First-principles data

orthorhombic BiInSb2Se6 [No. 44]
functional: hybrid DFT (HSE06)
remark: doubtful
density of states within about 0.2 eV of the Fermi energy: 0.358 states/eV per atom

NaGaSe2 [I-42d]
functional: PET-MAD-S 1.6 (machine-learned potential)
C11: 62.71 GPa
C12: 23.86 GPa
C13: 26.42 GPa
C33: 25.25 GPa
C44: 18.36 GPa

trigonal HfTiGe2C4 [No. 156]
functional: DFT (PBEsol)
atomic volume: 13 Å³ per atom

tetragonal Ti4Zn [No. 139]
functional: DFT (r2SCAN)
density: 5.151 g/cm³
average distance from each atom to its closest neighbor: 2.823 angstrom
a-axis length: 2.883 angstrom
c-axis length: 19.92 angstrom
average of the 8 shortest interatomic distances from the Zn site: 2.784 angstrom

tetragonal MgPd2Cu [No. 123]
functional: DFT (r2SCAN)
atomic volume: 14 Å³ per atom

monoclinic Ba3Sr5Sn16 [No. 6]
functional: vdW-DF3-opt2
remark: doubtful: it includes the strain energy of another functional's geometry
formation energy from the elements: -0.6 eV/atom

cubic Mn2RuSn [No. 216], (111)-plane biaxial strain: -1%
functional: DFT (PBEsol)
remark: doubtful
density of states within about 0.2 eV of the Fermi energy: 0.524 states/eV per atom
average band velocity magnitude at E_F: 1.945 10⁵ m/s
spin polarisation near the Fermi level: 88.77 %
maximum site-projected spin moment: 3.115 μB
elastic strain energy: 3.400 meV/atom
half-trace of the in-plane stress tensor (compression negative): -4.010 GPa

hexagonal BaNiO3 [No. 186], uniaxial [11-20] strain of -3%
functional: optB88-vdW
remark: doubtful
atomic volume: 13 Å³ per atom
experimental value: unstrained BaNiO3 (P63mc): volume 13.20 Å³/atom (diffraction)

monoclinic PbZn2SeTe2 [No. 8]
functional: hybrid DFT (HSE06)
theoretical E_g: 1.6 eV

KPbTlBr6 [P312]
functional: r2SCAN+rVV10
average electron effective mass: 0.79 m0

orthorhombic Li3TaSe2Te2 [No. 35]
functional: HISS
theoretical E_g: 3.1 eV

rhombohedral LaPt4Al3 [No. 166]
functional: optB88-vdW
formation energy from the elements: -1.1 eV/atom

MoSi2-type Ti2Pd, (110)-plane biaxial strain: +1.5%
functional: PET-MAD-S 1.6 (machine-learned potential)
remark: without LO-TO splitting
ω_max(Γ): 306 cm-1

ScTiNi4Al2 [P4/mmm], on the lattice of ScTiCu4Al2
functional: DFT (PBEsol)
ρ_ph(300 K) in the ab plane: 34.67 μΩ·cm
c-axis resistivity due to electron-phonon scattering at 300 K: 31.60 μΩ·cm
λ_ep: 0.542
mean free path l_e of conduction electrons at 300 K: 3.664 nm

monoclinic PbZrO3 [No. 11]
functional: DFT (PBEsol)
theoretical E_g: 2.8 eV

1T-SnSe2 [P-3m1], +1.5% uniaxial strain along [11-20]
functional: r2SCAN+D3(BJ)
atomic volume: 26 Å³ per atom
experimental value: unstrained SnSe2 (P-3m1): volume 25.64 Å³/atom (diffraction)

CdZn2SSe2 [I-4m2]
functional: MS2
remark: doubtful: it includes the strain energy of another functional's geometry
formation energy from the elements: -0.7 eV/atom

orthorhombic Sc2Ni2Ge [No. 71], (010)-plane biaxial strain: +2%
functional: DFT (PBEsol)
atomic volume: 16 Å³ per atom

V4AlZn5 [P1]
functional: DFT (PBEsol)
mean bond length at the Zn site for 12-fold coordination: 2.685 angstrom

cubic ScNi2In [No. 225]
functional: DFT (r2SCAN)
remark: without LO-TO splitting
ω_max(Γ): 248 cm-1

CaVB4 [P6/mmm]
functional: r2SCAN-L
atomic volume: 10 Å³ per atom

Ta2NbAsSb2 [Amm2]
functional: LDA (VWN)
theoretical E_g: 0.0 eV

1T-TaTe2 [No. 164]
functional: rVV10
atomic volume: 28 Å³ per atom
experimental value: TaTe2 (C2/m): volume 26.32 Å³/atom (diffraction)

YBiO4 [C2/c]
functional: DFT (r2SCAN)
average electron effective mass: 0.36 m0